AuSn2 in I4/mcm; HSE12; volume: 24 Å³/atom; vs observed: AuSn2 (Pbca): volume = 23.72 Å³/atom (diffraction)